Calculations on W3MoS8 (#187) with HSE06 yield a calculated smallest direct gap of 1.787 eV. Experimentally, Mo0.25W0.75S2 (alloy, P63/mmc) has an optical gap of 1.9 eV (1 layer, reflectance contrast at room temperature).
With PBEsol, we obtain for KLaHfNbO6 (#216) (under 2.5 GPa pressure) a density of 6.937 g/cm³ and a mean distance to the nearest neighbour of 2.164 Å.
With r2SCAN, we obtain for Sr3HfTi2O9 (#123) (+0.5% (100) biaxial strain) a volume of 13 Å³ per atom.
With PBEsol, we obtain for CaAl2HfO6 (Imm2) (-1.2% uniaxial strain along [100]) a longest distance from Hf to its first shell of neighbours of 2.100 Å and a mean transverse strain of 0.244 %.
With PBEsol, we obtain for BaCaTi2O6 (I-42m) (on the lattice of SrCaTi2O6) a mean electron mass of 1.12 electron masses.
With PBEsol, we obtain for L12 MnPt3 (under 6 GPa pressure) a density of states within about 0.2 eV of the Fermi level of 0.801 states/eV per atom, a mean Fermi velocity of 4.114 10⁵ m/s, a spin polarisation near the Fermi level of 31.31 %, a largest spin moment on one atom of 3.645 μB, a Drude plasma energy (mean over directions) of 6.258 eV and a resistivity times mean free path, ρλ (mean over directions) of 7.421 10⁻¹⁶ Ω m². Experiment gives MnPt3 (Cu3Au type, Pm-3m) at ambient pressure an ordered moment of 3.64 μB (for Mn, ordered state).
With PBE, we obtain for Pt2CoIrSi8 (#160) a density of states within about 0.4 eV of the Fermi level of 0.218 states/eV per atom.
With LAK, we obtain for AgCuCoSn (#25) (shear strain of +4.5% between the [010] and [100] directions) a density of states within about 0.2 eV of the Fermi level of 0.346 states/eV per atom.
With vdW-DF-C09, we obtain for hcp Zn a density of states within about 0.2 eV of the Fermi level of 0.169 states/eV per atom and a mean Fermi velocity of 14.19 10⁵ m/s.
Calculations on YSc3InN5 (#160) (+3.6% (0001) biaxial strain) with PBEsol yield a volume of 13 Å³ per atom.
With MACE-MPA-0 (machine-learned potential), we obtain for Al2PAs (#8) (under 3 GPa pressure) a volume of 21 Å³ per atom.
With PBEsol, we obtain for t-Se (remark: doubtful: it relaxed to a cell whose proportions differ from the given one's by over 8%) a shear modulus (Hill average) of 20.36 GPa, a Young's modulus (Hill average) of 49.85 GPa, an elastic constant C11 of 38.66 GPa, an elastic constant C12 of 10.82 GPa and an elastic constant C13 of 29.46 GPa. In experiments on Se (P3121), the shear modulus is 9.2 GPa (trigonal, isotropic value for single-crystal data), the Young's modulus is 24 GPa, the C11 is 18.6 GPa (trigonal, single crystal, 298 K), the C12 is 7.1 GPa (hexagonal, single crystal, 300 K) and the C13 is 20.2 GPa (single crystal).
Calculations on BaSrTi2O6 (#107) with optB86b-vdW yield a mean electron mass of 0.63 electron masses.
Calculations on MgTi4O8 (#166) (+0.8% (0001) biaxial strain) with r2SCAN yield a lattice constant a of 6.034 Å, a lattice constant c of 14.06 Å, a density of 3.863 g/cm³, a mean distance to the nearest neighbour of 2.008 Å, a shortest distance from Mg to its first shell of neighbours of 2.154 Å and a longest distance from Mg to its first shell of neighbours of 2.154 Å.
Calculations on InSbSTe2 (#160) with PBE+D3(BJ) (remark: without LO-TO splitting) yield a top optical phonon of 213 cm⁻¹.
Calculations on 6H-SiC (#186) with r2SCAN yield a volume of 10 Å³ per atom. Experimentally, it has a volume of 10.36 Å³/atom (6-layer polytype, diffraction).